DFT results

At the PBE level, Nb1 O6 Pb2 Sb1 (space group Amm2, orthorhombic) (+1.6% biaxial strain parallel to (001)) (remark: doubtful) shows a directionally averaged hole effective mass (harmonic mean) of 0.959 m_e.

At the rev-vdW-DF2 level, S2 Sn1 Te2 W1 (space group P3m1, trigonal) shows a mass per unit volume of 7.295 g/cm^3, an average distance from each atom to its closest neighbor of 2.841 Å, a lattice parameter along the a axis of 3.246 Å, a lattice parameter c of 15.51 Å and a mean W-site bond distance (CN = 6) of 2.437 Å.

According to PET-MAD-S 1.6+D3(BJ) (machine-learned potential), Sc4AlN5 (space group I4/mmm) (remark: without LO-TO splitting) has a top zone-centre optical mode of 783 1/cm.

At the r2SCAN+D3(BJ) level, Se1 Zn1 shows an atomic volume of 22.2 Å^3/atom. As measured, it has a volume of 22.55 Å³/atom (diffraction).